Calculated properties

At the r2SCAN level, HfS₂ (Pnma) shows a volume of 18 Å³/atom.

According to PBEsol, the orthorhombic CaNbO₃(110) surface has a surface formation energy of 1.4 J/m2.

According to the Bethe-Salpeter equation (on r2SCAN's bands, from G0W0's gap), NdHBr₂ (P6₃/mmc) (remark: 4f levels left out) has a theoretical first bright exciton energy (based on the G0W0 gap) of 5.15 eV.

According to r2SCAN+DMFT at 600 K with a fixed double counting, Fe₈Si (I4/mmm) has a relative change in resistivity for a tenfold reduction in the assumed scattering rate of 10 % and a DMFT electronic thermal conductivity κ_e at 600 K of 18.9 W/(m·K).

At the r2SCAN+rVV10, for one domain at 0 K level, zinc-blende CaTe shows a magnitude of the longitudinal piezoelectric coefficient d_33 along c of 0.0 pC/N.

According to HSE06, Ag3SnTe3 (R-3) has a volume of 35 Å³/atom.

According to r2SCAN, the LiBeBO₃(001) surface (P1̄) has an ionisation energy of 6.8 eV.

According to HSE06, Ag₂GaBSe₄ (I4̄) has a theoretical smallest valence-to-conduction band separation at the same k-point of 1.99 eV.

At the r2SCAN level, Ti₈N₇ (Fm3̄m) shows a B_0 of 264 GPa.

At the HSE06 level, Cu₂ZnSiTe₂Se₂ (C2) shows a clamped-ion dielectric permittivity ε(∞) of 8.05, a lowest zone-centre optical mode frequency of 61 cm-1 and a highest Γ-point phonon frequency including LO–TO splitting of 409 cm-1.

At the linear response in r2SCAN level, Ca₃Al₂Si₂ (Immm) shows an electron-phonon interaction constant λ of 0.25.

According to r2SCAN, BaNi₂P₃ (Cmcm) has a B_0 of 61 GPa.

According to HSEsol, KAgNb₄P₂S₂₀ (P1) has a theoretical smallest valence-to-conduction band separation at the same k-point of 2.41 eV, a theoretical band-gap energy (incl. SOC) of 2.29 eV, a crystal density of 3.11 g/cc and a decomposition energy ΔE_d (compound minus competing phases) of -2 meV/atom.

At the a fit to the RPA's screening (on r2SCAN's bands) level, CsPaO₃ (Pm3̄m) shows a screening parameter of 1.38 Å⁻¹.

At the HSE06 level, YZrO₃ (C2) shows a theoretical smallest valence-to-conduction band separation at the same k-point of 1.24 eV.

According to r2SCANh, Ruddlesden–Popper Sr₃Sn₂O₇ (Cmc2₁) has a theoretical bandgap energy of 4.1 eV.

According to r2SCAN+rVV10, Rb₂MgGeTe₄ (I4̄2m) has a crystal density of 4.67 g/cc, a decomposition energy ΔE_d (compound minus competing phases) of -23 meV/atom and an atomization energy per atom of 3.06 eV per atom.

According to DD-RSH-CAM with spin-orbit coupling, LaZnGeH (P3m1) has a theoretical bandgap energy of 0.4 eV.

According to HSE06, PbSiTeO₆ (P312) has a volume of 13 Å³/atom.

At the HSE06 level, Li₂Ti₄O₉ (P3̄c1) shows an ε(0) of 31.

According to Boltzmann equation in the hybrid HSE06, ScV₂O₆ (Cm) (temperature: 300) has a mode-averaged relative phonon linewidth ⟨Γ/ω⟩ (HSE06 + BTE, 300 K) of 4.40 % and a coherence (tunnelling) conductivity normalised to total κ_L at 300 K (HSE06 + BTE) of 17.00 %.

According to r2SCAN, Hf₃Fe₈Ga (P3m1) has a volume of 14 Å³/atom.

At the r2SCAN level, the CuMg₂GaS₄(211) surface (I4̄2m) shows a surface formation energy of 0.7 J/m2.

At the r2SCAN+U level, the Ba₃Fe₂WO₉(101̄1) surface (P6₃mc) (remark: may be polar) shows a surface formation energy of 1.0 J/m2.

According to HSE06+D3, Ho₂CCl₂ (R3̄m) has an E_form of -1.8 eV per atom.

At the r2SCAN level, the (001) surface of Y4AsS2 (Cmcm) shows a surface formation energy of 0.9 J/m2.

At the the Boltzmann equation for a metal (on r2SCAN's electron-phonon coupling, with PBEsol's spin-orbit correction) level, Pt2Te3 (R-3m) shows a r2SCAN electron mean free path at 300 K, including any spin-orbit correction of 10.2 nm, a phonon-limited electrical resistivity at 300 K (r2SCAN, including any spin-orbit correction) of 32.98 micro-ohm cm, a 300 K resistivity of 8-nm-wide square nanowires from r2SCAN, corrected for spin-orbit interaction where applicable of 48.4 micro-ohm cm, a Drude relaxation time at 300 K (r2SCAN, with any spin-orbit correction) of 17.6 fs, a maximum-to-minimum directional resistivity ratio of 4.23 and a phonon-limited resistivity along the most conductive direction at 300 K of 24.58 micro-ohm cm.

At the Eliashberg theory (on r2SCAN's linear response, with PBEsol's spin-orbit correction) level, Pd3Te4 (P-3m1) (spin-orbit: if heavy) shows an intrinsic coherence length ξ_0 (r²SCAN, SOC-corrected where applicable) of 267 nm and an electron–phonon coupling constant times mean square phonon energy (r2SCAN, including any spin–orbit correction) of 77 meV².

According to r2SCAN, Co3(BO3)2 (Pnnm) has a volume of 9 Å³/atom. Experimentally, it has a volume of 9.49 Å³/atom (diffraction).

At the r2SCAN+U level, RaSrCu₂O₄ (P4/mmm) shows a net magnetization of 0.0 μB per atom.

According to r2SCAN+U, TaWO₅ (P1̄) has a net magnetization of 0.0 μB per atom.

According to HSE06, Sc₄In₂O (I4/mmm) has a volume of 20 Å³/atom.